Calculated properties

- ordered Ta0.5Nb0.5W3 (space group #123): BEEF-vdW average volume per atom 16.6 Å³ per atom
- NbAl5 (space group #167): PET-OMAD-S (machine-learned potential) average volume per atom 15.9 Å³ per atom
- ScAl2N3 (space group #119), +2% uniaxial strain along [001]: BEEF-vdW average volume per atom 12.0 Å³ per atom
- Na2TlNbO4 (space group #121): AM05 average volume per atom 17.0 Å³ per atom
- ScAuO2 (space group P63/mmc): N12 average volume per atom 13.5 Å³ per atom
- FeSi (space group P6/mmm): MACE-MPA-0 (machine-learned potential) average volume per atom 13.2 Å³ per atom
- PdPtSb (space group #216): mBEEF average volume per atom 19.2 Å³ per atom
- ordered Zn0.5Cd0.5O (space group #187): HSE average volume per atom 13.7 Å³ per atom
- HfNiGe (space group #62): LDA average volume per atom 14.5 Å³ per atom
- WPdPt (space group #63): EAM (force field) average volume per atom 16.2 Å³ per atom
- In2AlP2As (space group I-4m2), at 1 GPa: GFN1-xTB (tight binding) average volume per atom 24.4 Å³ per atom
- Ag4CaP2 (space group #166): PET-OMat-S (machine-learned potential) average volume per atom 19.1 Å³ per atom
- MoZnB4 (space group Immm): GGA-PBEsol average volume per atom 8.7 Å³ per atom
- Ga2AsBi (space group #122): LDA average volume per atom 26.1 Å³ per atom
- PbSi3CGe3 (space group #25), +3.6% biaxial strain in the (100) plane: GFN1-xTB (tight binding) average volume per atom 22.5 Å³ per atom
- stannite Cu2CdSiTe4 (space group #121): PET-OMAD-S+D3(BJ) (machine-learned potential) average volume per atom 26.4 Å³ per atom
- Cs2Li4AsSb (space group Pmm2): PBEsol+D3 average volume per atom 27.8 Å³ per atom
- CaScTaIr2 (space group #119): optB88-vdW average volume per atom 21.0 Å³ per atom
- B2CSe (space group #122): LDA average volume per atom 9.5 Å³ per atom
- ordered AlP0.5Sb0.5 (space group #156): GGA-PBEsol average volume per atom 24.5 Å³ per atom
- Mg3RhCu2 (space group P-3m1): rSCAN average volume per atom 15.1 Å³ per atom
- Cu2SiS2Te (space group Imm2), at 12 GPa: BEEF-vdW average volume per atom 18.4 Å³ per atom
- TiRh5 (space group #65), at 15 GPa: r²SCAN average volume per atom 13.2 Å³ per atom
- LiIrSe2 (space group #164): MACE-MPA-0 (machine-learned potential) average volume per atom 18.8 Å³ per atom
- MnCo2AuN (space group #123): LDA average volume per atom 10.6 Å³ per atom
- scheelite-type lanthanum orthoarsenate: vdW-DF-cx average volume per atom 13.3 Å³ per atom
- Si3GeSn2 (space group #119), +2% biaxial strain in the (001) plane: GGA-PBEsol average volume per atom 25.5 Å³ per atom
- CaCu2InS4 (space group #121): vdW-DF-cx average volume per atom 19.6 Å³ per atom
- Ge2Si (space group #74): GFN1-xTB (tight binding) average volume per atom 23.5 Å³ per atom
- tetragonal zircon BiVO4 (space group I41/amd): r²SCAN average volume per atom 14.3 Å³ per atom; vs experiment: volume = 14.63 Å³/atom (diffraction)
- Cu2HgGeTe2SSe (space group #8), -2.4% uniaxial strain along [001]: r²SCAN average volume per atom 24.8 Å³ per atom
- MgZr3As (space group #221): r²SCAN average volume per atom 25.4 Å³ per atom